| formula | space group | system | method | remark | result | lab value |
|---|---|---|---|---|---|---|
| Ni4N | Pm-3m, #221 | - | PBE | - | magnetic moment 0.30 μB per atom | - |
| cubic ZnS | - | at 6 GPa | HSE06@PBE | - | calculated smallest direct gap 3.521 eV | ZnS (sphalerite, F-43m) at ambient pressure: band gap = 3.6 eV |
| WZrSe4 | P-6m2, #187 | on the lattice of WMoSe4 | r²SCAN | - | density of states within about 0.2 eV of the Fermi level 0.273 states/eV per atom | - |
| LaSc2AlO6 | Pmn21, #31 | - | MACE-MPA-0 (machine-learned potential) | - | lowest optical phonon at the zone centre (negative if imaginary) -59.07 cm⁻¹ | - |
| Ba2SrTi3O9 | Amm2 | -1% biaxial strain in the (001) plane | PBE | doubtful | hole mass (harmonic mean over directions) 1.129 m_e | - |
| rock-salt TiN | - | - | PET-OMat-S (machine-learned potential) | - | volume 9.6 Å³ per atom | volume = 9.49 Å³/atom (diffraction) |
| ZrMoN2 | P-3m1 | +1% uniaxial strain along [0001] | PET-OMat-S (machine-learned potential) | - | energy relative to the unstrained cell 1.100 meV/atom; uniaxial stress, positive in tension 3.268 GPa | - |
| MgZnO2 | R-3m, #166 | +2% biaxial strain in the (0001) plane | PBE | - | lowest optical phonon at the zone centre (negative if imaginary) 141.5 cm⁻¹; mean electronic relative permittivity 4.158; long-wavelength refractive index (mean over directions) 2.039; birefringence (extraordinary less ordinary index) -0.032 | - |
| L12 Pt3Ga | Pm-3m, #221 | on the lattice of Pt3Al | PET-MAD-S 1.6 (machine-learned potential) | - | bulk modulus 225 GPa | - |
| CaPb2 | P63/mmc | -2% biaxial strain in the (0001) plane | LDA | - | calculated band gap 0.00 eV | - |
| RuGe | Pnma, #62 | - | r²SCAN | - | density 9.795 g/cm³; mean distance to the nearest neighbour 2.496 Å; lattice constant a 5.930 Å; lattice constant b 3.074 Å; lattice constant c 6.461 Å; mean distance from the Ru site to its 10 nearest neighbours 2.716 Å | - |
| FeVS2Se2 | P-6m2, #187 | - | optB88-vdW | - | magnetic moment 0.34 μB per atom | - |
| Na2LaYO4 | C2/m, #12 | -3% uniaxial strain along [100], other dimensions held | LDA (VWN) | - | electron effective mass 0.47 electron masses | - |
| Sn2S2TeSe | P3m1, #156 | - | PBE+D3(BJ) | - | density of states within about 0.4 eV of the Fermi level 0.259 states/eV per atom | - |
| CsKS | F-43m, #216 | - | LDA | - | formation energy -1.14 eV per atom | - |
| ScI3 | P-31m, #162 | - | PET-OMat-S+D3(BJ) (machine-learned potential) | - | formation energy -1.59 eV per atom | ScI3 (R-3): formation enthalpy = -531.7 kJ/mol (298 K) |
| Nb3Mn2Al13 | Cmmm, #65 | - | PBE | - | volume 15.4 Å³ per atom | - |
| 4H-SiC | P63mc, #186 | +1.5% biaxial strain in the (0001) plane | PBE | without LO-TO splitting | highest zone-center phonon 881 cm⁻¹ | unstrained SiC (3C (zinc blende), F-43m): highest zone-centre phonon = 797.5 cm⁻¹ (292 K, FTIR reflectance) |
| TaAl3 | Pm-3m, #221 | - | PBE | - | formation energy -0.15 eV per atom | TaAl3 (I4/mmm): formation enthalpy = -26.1 kcal/mol (298 K) |
| MgZn2O3 | P-3m1, #164 | +1.5% biaxial strain in the (0001) plane | SevenNet-0 (machine-learned potential) | - | energy relative to the unstrained cell 4.108 meV/atom; mean in-plane stress, positive in tension 4.341 GPa | - |
| ZrGeO4 | P2/c | - | r2SCAN+D3(BJ)-ATM | - | volume 12.2 Å³ per atom | ZrGeO4 (I41/a): volume = 10.41 Å³/atom (diffraction) |
| LiBiSe3 | R-3c, #167 | - | PBE | - | volume 25.9 Å³ per atom | - |
| Ti7NiSi8 | Cm | at 4 GPa | PBE | - | lattice constant a 9.856 Å; lattice constant b 7.181 Å; lattice constant c 6.477 Å; density 4.481 g/cm³; mean distance to the nearest neighbour 2.448 Å; shortest distance from Si to its first shell of neighbours 2.369 Å | - |
| LiZn | Pm-3m, #221 | - | PBEsol | - | formation energy -0.13 eV per atom | - |